crystal; symmetry; system; method; remark; result; experiment
Rh2Ru5; C2/m; Au_{Rh}, 1 in 10; PBEsol; -; density of electronic states g(E) within roughly 0.4 eV on either side of the Fermi level 1.041 states/eV per atom; -
L10 CuAu; -; (110) slab, 8.0 Å film; EAM (force field); -; specific surface energy 1.4 J/m²; -
In3Se2S; -; two-dimensional structure; r2SCAN+D4; doubtful; CBM depth below vacuum 4.4 eV; -
Zn5MgO6; P3m1; Cu_{Zn} (site 4 of 5), 1 in 15; vdW-DF-cx; -; "net magnetic moment of the simulation cell (spin only) 1 Bohr magnetons; largest on-site spin moment 0.549 Bohr magnetons"; -
TiSi; Cmmm; (010) slab, 4.1 Å film; PBEsol; -; workfunction 3.7 eV; -
Si3GeO8; C2; Al_{Si} (site 1 of 2), 1 in 12; PBE; doubtful: it includes the strain energy of another functional's geometry; energy of substitution 2.2 eV; -
OsSbSe; P21/c; -; PET-OMAD-S (machine-learned potential); -; mean atomic volume 20 Å³/atom; -
BeFeNiSi; -; (110) film, about 8 Å thick; PBE; doubtful: a missing or small moment may come from starting with too little spin, or none; density of electronic states g(E) within roughly 0.2 eV on either side of the Fermi level 0.679 states/eV per atom; -
RuNiSi4; P4/mmm; Pd substituting for Ru, 1 in 4; revTPSS; -; density of electronic states g(E) within roughly 0.4 eV on either side of the Fermi level 0.274 states/eV per atom; -
SnGe; R-3m; (0001) slab, 7.1 Å film, hydrogen-capped; PBE; -; ionization potential 4.5 eV; -
Zn2SeTe; P2; P_{Se} (site 1 of 2), 1 in 6; r2SCAN+D3(BJ); -; energy of substitution 1.6 eV; -
zircon-type ScPO4; I41/amd; Ge_{P}, 1 in 6; r2SCAN; doubtful: the moment doesn't fit the electron count, so bands are partly filled on this k-mesh; "calculated largest energy gap near the Fermi level 4.862 eV; calculated energy of the lowest unoccupied state relative to the highest occupied state 0.000 eV"; undoped ScPO4 (I41/amd): band gap = 7.2 eV
hexagonal diamond (C); -; (10-11) slab, 6.8 Å film, hydrogen-capped; WC; -; CBM depth below vacuum 0.8 eV; -
InGa5As6; P31m; (10-10) surface, 12.1 Å film; HSE06@PBE; -; calculated band gap Eg 1.8 eV; -
SnSO4; Pnma; sheet, 2 layers; LDA; -; ionization potential 8.0 eV; -
LaFe4P12; Im-3; -; optB88-vdW; -; density of electronic states g(E) within roughly 0.4 eV on either side of the Fermi level 0.297 states/eV per atom; -